{"formula": "gallium phosphide", "case": "(1 1 0) surface plane, 7.7 Å thick layer", "measured": "surface energy 1.9 J/m² (zinc-blende, (110) face)", "xc": "LDA", "E_surf [J/m²]": 1.00}
{"formula": "CuNiAl", "sg": "I4mm", "xc": "PBEsol", "mean density of states in a window of roughly ±0.2 eV centred on EF [states/eV per atom]": 0.459}
{"formula": "LiN3Na2O6", "sg": "Imm2", "xc": "PBE", "heat of formation [eV atom⁻¹]": -0.89}
{"formula": "Hf-Zr-Ti-W compound HfZrTi2W8", "sg": "P3m1", "case": "neutral titanium-site vacancy (V_Ti) (next to 3 Ti, 12 W and 1 Zr), 36-atom supercell", "xc": "PBE", "mean density of states in a window of roughly ±0.4 eV centred on EF [states/eV per atom]": 0.736}
{"formula": "WO3", "sg": "P4/mmm", "case": "neutral W interstitial, under -0.5% of biaxial strain in the (001) plane, 32-atom cell, W-rich", "xc": "PBE", "remark": "doubtful: it includes the strain energy of another functional's geometry", "ΔEf [eV]": 3.26}
{"formula": "As3Ga2In2Sb", "sg": "Cm", "case": "(0 1 0) surface plane, 10.6 Å thick layer", "xc": "PBEsol", "calculated band-gap energy [eV]": 0.62}
{"formula": "alpha-silicon nitride", "sg": "P31c", "case": "sulfur dopant on a nitrogen site (S_N) (site 2 of 4), substituted fraction x = 1/16", "measured": "undoped Si3N4 (P31c): optical gap 5.6 eV (powder, diffuse reflectance edge)", "xc": "r2SCAN", "calculated widest band gap in the vicinity of the Fermi level [eV]": 3.563, "calculated HOMO-LUMO gap [eV]": 0.000}
{"formula": "Bi2Se3", "case": "Sb substituting for Se (3-fold site) in a sheet, 8.33% Sb", "xc": "HSE06", "remark": "doubtful", "electron work function [eV]": 5.78}